Formula  Space group  System  Theory  Remark  Volume [A^3/atom]  measured
CuAl  #166  +0.5% uniaxial strain along [0001]  PET-OMAD-S (machine-learned potential)  -  13.3  unstrained CuAl (C2/m): volume = 14.03 Å³/atom (diffraction)
Sc3AlN4  R-3m  -0.5% uniaxial strain along [11-20]  DFT-LDA  -  10.2  -
Ru₃LaSi₂  #191  -0.8% biaxial strain in the (0001) plane  MACE-MPA-0 (machine-learned potential)  -  16.9  unstrained Ru3LaSi2 (P63/m): volume = 16.55 Å³/atom (diffraction)
Pd₄Nd₇Gd₄Li₉  #65  -  PBE+U  -  25.9  -
ZrSc₂SrO₆  #121  -  rigid-ion Morse (force field)  -  12.7  -
VHfSiGe  #25  +1.2% biaxial strain in the (001) plane  PET-MAD-S 1.6 (machine-learned potential)  doubtful: it relaxed to a cell whose proportions differ from the given one's by over 8%  16.3  -
rock-salt sodium iodide  -  -  DFT-LDA  -  30.6  volume = 33.90 Å³/atom (diffraction)
CrNbGe  #156  -  r2SCAN meta-GGA  -  15.7  -
InHgLa₆C₂  #123  -  AM05  -  27.5  -
TmAg2B2C  I4/mmm  -  DFT (PBE)  -  14.0  -
Ni2NH  P-4m2  at 8 GPa  DFT (PBEsol)  -  7.7  -
BiP₃Se₂Te₄  #44  at 2 GPa  r2SCAN meta-GGA  -  24.7  -
Al₄CuRh  #65  at 5 GPa  r2SCAN meta-GGA  -  15.7  -
hcp Ir  P63/mmc  -  optB88-vdW  -  14.8  Ir (Fm-3m): volume = 14.15 Å³/atom (diffraction)
TaSiCSn  #31  -  MACE-MPA-0 (machine-learned potential)  doubtful: it relaxed to a cell whose proportions differ from the given one's by over 8%  15.7  -
GaInSb₂  #156  -  DFT (PBE)  -  33.2  -
MnCdSSe  #8  -  PET-OMat-S (machine-learned potential)  doubtful  26.0  -
Ta₄GeC₃  #215  -  PET-OMAD-S (machine-learned potential)  -  15.9  -
ZnMgTe₂  #156  -1.6% biaxial strain in the (0001) plane  CHGNet 0.3.0 (machine-learned potential)  -  31.4  -
Zr₃NbO₈  #139  at 6 GPa  r2SCAN meta-GGA  -  10.6  -
Ho2CrNi2Si5  Ibam  -  DFT (PBE)  -  15.1  -
In₂PSb  #166  -  PET-OMat-S (machine-learned potential)  -  25.1  -
AgInO  #67  -  DFT (PBEsol)  -  18.0  -
Zr₂Ca₂Se₃Te₃  #38  -  rev-vdW-DF2  -  30.9  -